Simulation summary

| Compound | Symmetry | experiment | Method | Remark | Calculated E_gap [eV] |
|---|---|---|---|---|---|
| marcasite-type FeSe2 | - | band gap 1.0 eV (orthorhombic) | r2SCAN+rVV10 | - | 0.79 |
| K4CdSb2 | R-3m | - | DFT-HSE06 | - | 1.41 |
| ZrCoP | Pnma | - | DFT-r2SCAN | - | 0.00 |
| (NH4)2NaAlF6 | Fm-3m | - | DFT-r2SCAN | - | 7.63 |
| orthorhombic GeSe | - | band gap 1.0 eV (single crystal, optical absorption) | HSE06 with spin-orbit coupling | - | 0.20 |
| ThMgNi2Bi2 | P-4m2 | - | r2SCAN+rVV10 | - | 0.00 |
| Sb2As2Se5I2 | C2 | - | DFT-HSE06 | - | 1.65 |
| CdSb2Te4 | R-3m | - | HSE06 with spin-orbit coupling | - | 0.38 |
| YBeI | P-3m1 | - | r2SCAN+rVV10 | - | 0.00 |
| CsSbO3 | R-3 | - | DFT-HSE06 | - | 4.38 |
| CdSnP2 chalcopyrite | - | band gap 1.17 eV (chalcopyrite, direct, lowest interband transition A) | DFT (LDA) | - | 0.35 |
| NaNbSi2O7·3H2O | P1 | - | DFT-HSE06 | - | 5.38 |
| Li2YInO4 | I-4m2 | - | DFT-r2SCAN | - | 3.24 |
| Na2PbTeO6 | R-3 | - | DFT-HSE06 | - | 1.92 |
| Li3CuO2 | Ibam | - | DFT-HSE06 | - | 3.15 |
| ErPO4 | Cmcm | - | DFT-HSE06 | 4f levels left out | 6.74 |
| Ba2PbO3 | Cm | - | DD-r2SCANH with spin-orbit coupling | - | 4.01 |
| delafossite YCuO2 | R-3m | YCuO2 (phase not stated): optical gap 3.5 eV | DFT-HSE06 | - | 3.92 |
| BaAcAgO3 | R3m | - | DFT-r2SCAN | - | 2.56 |
| BaCu2O2 | I4_1/amd | - | DFT-r2SCAN | - | 1.58 |
| RbHTeO3 | P1 | - | PBE0 | - | 5.65 |
| orthorhombic Ca2Si | Pnma | band gap 0.9 eV (298 K, from conductivity slope or optical absorption edge, not stated which) | DFT-HSE06 | - | 0.72 |
| CuAl2Ge2As5 | C2 | - | HSE06 with spin-orbit coupling | - | 1.15 |
| MgHfN2 | I41/amd | - | DFT-HSE06 | - | 1.78 |